HSE06+BSE gives Be1 Mg3 Se4 [P-43m, No. 215] a real part of the complex refractive index at 589 nm with excitonic effects of 2.463.
HSE06+D3(BJ) gives Se6 Sn1 Ta1 Zr1 [P3m1, No. 156] a mean atomic volume of 23 Å³ per atom.
BEEF-vdW gives Cd1 O6 Sn1 Te1 [P312, No. 149] a θD^el of 368.1 K.
GGA-PBEsol predicts that Au1 Ga1 Hf1 [F-43m, No. 216] has a harmonic average of the effective mass of holes over crystal directions of 0.735 m_e, an arithmetic mean of the Voigt and Reuss shear moduli of 55.80 GPa, an E_VRH of 147.4 GPa, an elastic stiffness coefficient c11 of 186.6 GPa and an elastic stiffness coefficient c12 of 111.9 GPa.
AM05 predicts that Br1 F3 Pd1 Rb1 Tl1 [Pm, No. 6] has a ΔEf of -1.6 eV atom⁻¹.
HSEsol+SOC predicts that Hf1 Ir2 Zn1 [P4/mmm, No. 123] has a theoretical bandgap energy of 0.0 eV.
PET-OMat-S (machine-learned potential) gives dizirconium silicide (Zr2Si) [I4/mcm, No. 140] (remark: without LO-TO splitting) a highest-frequency Γ mode without LO–TO splitting of 329 1/cm.
GGA-PBEsol predicts that SrLa2HfO6 [R3] has an electron band mass of 0.57 m_e.
DFT-LDA gives Al4 Co3 Cu1 [P4/mmm, No. 123] (remark: doubtful: it includes the strain energy of another functional's geometry) a ΔEf of -0.5 eV atom⁻¹.
r2SCAN meta-GGA predicts that Ca1 S3 Sn2 [P-3m1, No. 164] (at the lattice parameters of CaSn2Se3) (remark: without LO-TO splitting) has a highest-frequency Γ mode without LO–TO splitting of 230 1/cm.
mBEEF predicts that In1 Li2 Pt1 [P4/mmm, No. 123] has a ΔEf of -0.6 eV atom⁻¹.
DFT-LDA gives LuCuSi [P63mc] (+3% biaxial strain in the (0001) plane) a mean atomic volume of 17 Å³ per atom. When unstrained LuCuSi (P63/mmc) is measured, the volume is 17.33 Å³/atom (diffraction).
r²SCAN+D3(BJ) predicts that TeSbI [P3m1] has a ΔEf of -0.4 eV atom⁻¹. As measured, TeSbI (C2/m) has a formation enthalpy of -55.9 kJ/mol (at 298 K, by electromotive force measurements).
r²SCAN+D3(BJ) gives Cl6 Li1 Rb1 Te1 [P312, No. 149] a static εr of 8.
r²SCAN+rVV10 predicts that Ni1 O4 Sr3 [R-3c, No. 167] has a mean atomic volume of 15 Å³ per atom.
r2SCAN meta-GGA gives Co1 Cu2 In1 Sn8 [I4/mmm, No. 139] (remark: without LO-TO splitting) a highest-frequency Γ mode without LO–TO splitting of 162 1/cm.
MACE-MPA-0 (machine-learned potential) predicts that MgNi2Al [P4/mmm] (+0.75% uniaxial strain along [110]) has a lowest ω_opt(Γ) (< 0 if imaginary) of 141.3 1/cm.
r2SCAN meta-GGA predicts that MgCuTe2 [Amm2] has a mean atomic volume of 25 Å³ per atom.
DFT-LDA gives Al1 As1 Ni1 [F-43m, No. 216] (at the lattice parameters of NiAlP) a net spin moment of 0.0 μB/atom.
HSE06+D3(BJ) gives Al1 Au1 S2 [R-3m, No. 166] a theoretical bandgap energy of 2.4 eV.
HSE06 hybrid DFT gives Ir2 V1 Zn1 [P4/mmm, No. 123] (-2% isotropic strain within the (001) plane) (remark: without LO-TO splitting) a highest-frequency Γ mode without LO–TO splitting of 313 1/cm.
GGA-PBEsol gives Ca4 Hg1 O5 [I4/m, No. 87] a theoretical minimum direct band gap of 1.872 eV.
GGA-PBEsol predicts that HgCu4 [I4/m] (+2% uniaxial strain along [110]) has a mean atomic volume of 13 Å³ per atom.
GGA-PBEsol predicts that sulfur dioxide (SO2) [Ama2, No. 40] has a mass density of 2.443 g/cm^3, an average nearest-neighbor distance of 1.525 Å, a lattice parameter a of 4.818 Å and an average of the 3 shortest interatomic distances from the S site of 1.600 Å. When SO2 (phase not stated) is measured, the density is 1.928 g/cm³ (82 K).